First-principles data

formula, symmetry, system, method, remark, result, experimental value
Ru₃IrO₈, "P2/m, no. 10", -, GFN1-xTB (tight binding), -, Voigt–Reuss–Hill shear modulus 70.33 GPa; aggregate Young's modulus Y (VRH) 185.5 GPa, -
NaLiFe₂P₂, "P4mm, no. 99", +1% biaxial strain in the (001) plane, DFT (PBEsol), -, relative change in the (001) interplanar spacing -1.102 %, -
LaMg₂, "P6₃/mmc, no. 194", -, PET-OMat-S (machine-learned potential), -, V/N 28.2 Å³/atom, LaMg2 (Fd-3m): volume 28.14 Å³/atom (diffraction)
SrAl₂SnO₆, "P4/mmm, no. 123", -, SevenNet-l3i5 (machine-learned potential), without LO-TO splitting, top zone-centre optical mode 795 cm⁻¹, -
MgCd₂MnS₄, "Pm, no. 6", +5.4% shear strain between [100] and [001], DFT (PBEsol), -, maximum atom-resolved spin moment 4.236 Bohr magnetons; E_strained − E_unstrained 3.085 meV/atom; tangential stress 0.785 GPa, -
Pt3Ge2, Cmcm, -1.2% uniaxial strain along [010], DFT (PBEsol), -, V/N 15.9 Å³/atom, unstrained Pt3Ge2 (Pnma): volume 15.83 Å³/atom (diffraction)
TaMoCo6, P4/mmm, -, DFT (PBEsol), -, unit cell dimension a 5.054 angstrom; unit-cell edge length c 3.567 angstrom; ρ 11.49 g cm⁻³; avg. NN distance rNN 2.496 angstrom, -
CaZn₂P₂, "P3̄m1, no. 164", "+2% biaxial strain in the (0001) plane, other dimensions held", DFT (PBEsol), doubtful, static dielectric constant 20.3, -
Ba2HfZrO6, P4/mmm, -, DFT-LDA, -, enthalpy of formation -3.78 eV/atom, -
MoTe2, -, "sheet, -2.4% biaxial strain in its plane", Stillinger-Weber (force field), without LO-TO splitting, top zone-centre optical mode 329 cm⁻¹, -
CSi7, R3m, -, DFT-LDA, -, V/N 17.4 Å³/atom, -
zinc tin diarsenide (ZnSnAs₂), "R3m, no. 160", -, DFT-LDA, -, B0 60 GPa, -
SnAu, "P6₃/mmc, no. 194", -, WC, -, calculated bandgap energy 0.00 eV, "SnAu (B8_1, P63/mmc): band gap 0 eV (a metal, no gap)"
CdAlGaS4, P2, -1% uniaxial strain along [100], DFT (PBE), -, E_strained − E_unstrained 0.336 meV/atom; longitudinal stress in uniaxial tension (+) or compression (−) -0.382 GPa, -
titanium(IV) oxide (TiO₂), "P4₂/nmc, no. 137", on the lattice of HfO2, HSE06 hybrid DFT, -, calculated bandgap energy 3.17 eV, unstrained TiO2 (phase not stated): band gap 3.2 eV
Cu2InGaO4, C2/m, -2% uniaxial strain along [001], r2SCAN meta-GGA, -, distance from Ga to its farthest first-shell neighbor 2.041 angstrom; average lateral strain 0.529 %, -